Computed values

orthorhombic NbVS2 in Pnnm by r²SCAN -> mean atomic volume 15 Å³ per atom
V2O5 in Fdd2 by r²SCAN -> mean atomic volume 18 Å³ per atom [experiment: V2O5 (Pmmn): volume = 12.91 Å³/atom (diffraction)]
trigonal CsCr3O8 in P-3 by r²SCAN -> mean atomic volume 16 Å³ per atom [experiment: CsCr3O8 (Pnma): volume = 15.12 Å³/atom (diffraction)]
tetragonal ThAgPO in P4/nmm by r²SCAN -> mean atomic volume 17 Å³ per atom
trigonal Ni12H in P-3m1 by r²SCAN -> mean atomic volume 10 Å³ per atom
orthorhombic Mn5FeP3 in Ama2, no spin by GGA-PBE -> mean atomic volume 11 Å³ per atom
TiSnO3 in R-3 by HSE -> mean atomic volume 17 Å³ per atom
Mn2V2O9 in Immm by r2SCAN+U -> mean atomic volume 12 Å³ per atom
orthorhombic YRhGa in Pnma by r²SCAN -> mean atomic volume 19 Å³ per atom
tetragonal indium arsenide in P4/nmm by GGA-PBE -> mean atomic volume 25 Å³ per atom [experiment: InAs (F-43m): volume = 27.79 Å³/atom (diffraction)]
tetragonal CaLa4As2Te in I4/mcm by GGA-PBE -> mean atomic volume 29 Å³ per atom
wurtzite magnesium telluride in P63mc by r2SCAN+rVV10 -> mean atomic volume 33 Å³ per atom [experiment: volume = 33.00 Å³/atom (diffraction)]
GdNi2As2 in I4/mmm by r²SCAN -> mean atomic volume 16 Å³ per atom
orthorhombic Cs2PtS2 in Immm by r2SCAN+rVV10 -> mean atomic volume 28 Å³ per atom
orthorhombic KCuMnS2 in Cccm by r²SCAN -> mean atomic volume 20 Å³ per atom
BaCu2P4 in Cmce by r²SCAN -> mean atomic volume 19 Å³ per atom
cubic TiMn3Co4 in Im-3m by r²SCAN -> mean atomic volume 12 Å³ per atom
orthorhombic ZrPtCu in Pnma by r²SCAN -> mean atomic volume 17 Å³ per atom
orthorhombic Li2MnOS in Pmma by r²SCAN -> mean atomic volume 12 Å³ per atom
monoclinic Na3CoH6 in P21/c by GGA-PBE -> mean atomic volume 10 Å³ per atom
Cs2AgCuF6 in Fm-3m by r2SCAN+rVV10 -> mean atomic volume 16 Å³ per atom
cubic ZrTaIr6 in Fm-3m by r²SCAN -> mean atomic volume 15 Å³ per atom
orthorhombic SrBiO2Br in Cmcm by r2SCAN+rVV10 -> mean atomic volume 21 Å³ per atom [experiment: volume = 20.88 Å³/atom (diffraction)]
tetragonal GdNi2Sn2 in P4/nmm by r²SCAN -> mean atomic volume 19 Å³ per atom